Simulation summary

Ho6WO12 (R-3, #148) by r²SCAN (remark: without LO-TO splitting) -> top zone-centre optical mode 801 cm-1
Cs3Sb2Br9 (P-3m1) by r2SCAN+rVV10 (remark: without LO-TO splitting) -> top zone-centre optical mode 210 cm-1; vs expt.: highest zone-centre phonon = 210 cm⁻¹ (layered vacancy-ordered perovskite, powder, 300 K, Raman spectroscopy)
Cs4SrSn3Se9 (R3) by r2SCAN+rVV10 (remark: without LO-TO splitting) -> top zone-centre optical mode 261 cm-1
Li2NbO3 (Immm, #71) by r²SCAN (remark: has imaginary modes; without LO-TO splitting) -> top zone-centre optical mode 603 cm-1
mückeite (BiCuNiS3) by r²SCAN (remark: without LO-TO splitting) -> top zone-centre optical mode 354 cm-1
Hf2ZrNi4Sb4 (I-42m) by r²SCAN (remark: without LO-TO splitting) -> top zone-centre optical mode 247 cm-1
CsAuF6 (R-3) by r²SCAN (remark: without LO-TO splitting) -> top zone-centre optical mode 623 cm-1; vs expt.: highest zone-centre phonon = 640 cm⁻¹ (powder, infrared absorption)
Sr3Y2O6 (I4/mmm, #139) by r²SCAN (remark: has imaginary modes; without LO-TO splitting) -> top zone-centre optical mode 623 cm-1
Ba2RuO2Se2 (C2/m, #12) by r²SCAN (remark: without LO-TO splitting) -> top zone-centre optical mode 621 cm-1
Mg2Al3TiS8 (R-3m, #166) by r²SCAN (remark: without LO-TO splitting) -> top zone-centre optical mode 413 cm-1
γ-Mg2GeO4 by r²SCAN (remark: without LO-TO splitting) -> top zone-centre optical mode 771 cm-1; vs expt.: highest zone-centre phonon = 777 cm⁻¹ (powder, Raman)
Y4TeSe5 (C2/m, #12) by r2SCAN+rVV10 (remark: without LO-TO splitting) -> top zone-centre optical mode 224 cm-1
YAg2F5 (Pnma) by r²SCAN (remark: without LO-TO splitting) -> top zone-centre optical mode 444 cm-1
BaCu2O2 (I41/amd, #141) by r²SCAN (remark: without LO-TO splitting) -> top zone-centre optical mode 612 cm-1
BaLaMnSnO6 (Cm, #8) by r2SCAN+U (remark: has imaginary modes; without LO-TO splitting) -> top zone-centre optical mode 702 cm-1
CuAs3O8 (C2/m, #12) by r²SCAN (remark: has imaginary modes; without LO-TO splitting) -> top zone-centre optical mode 940 cm-1
BaSrMnO4 (I4mm, #107) by r2SCAN+U (remark: without LO-TO splitting) -> top zone-centre optical mode 521 cm-1
MgCo2(PO4)2 (P21/c, #14) by r2SCAN+U (remark: without LO-TO splitting) -> top zone-centre optical mode 1120 cm-1
Be4Te3Se (P-4m2, #115) by r²SCAN (remark: without LO-TO splitting) -> top zone-centre optical mode 552 cm-1
NaInCr2O8·2H2O (C2/m, #12) by r²SCAN (remark: has imaginary modes; without LO-TO splitting) -> top zone-centre optical mode 3403 cm-1
sillenite-type Bi12VO20 by r2SCAN+U (remark: without LO-TO splitting) -> top zone-centre optical mode 757 cm-1
antarcticite (CaCl2·6H2O) by r2SCAN+rVV10 (remark: without LO-TO splitting) -> top zone-centre optical mode 3657 cm-1
Ba5Bi2O10 (Cc, #9) by r²SCAN (remark: without LO-TO splitting) -> top zone-centre optical mode 629 cm-1
CsNH2SO3 (Pnma, #62) by r²SCAN (remark: has imaginary modes; without LO-TO splitting) -> top zone-centre optical mode 3491 cm-1